How well do first-principles methods describe C7H11NO4 (P21)?

Volume. Calculations give 7.799 Å³/atom with PET-OMAD-S+D3(BJ) (machine-learned potential), 7.72 Å³/atom with r2SCAN+rVV10, 7.822 Å³/atom with r2SCAN+D3(BJ), 7.887 Å³/atom with rVV10 and 8.021 Å³/atom with HSE06+D3(BJ). In the lab it is 8.09 Å³/atom (100 K, diffraction).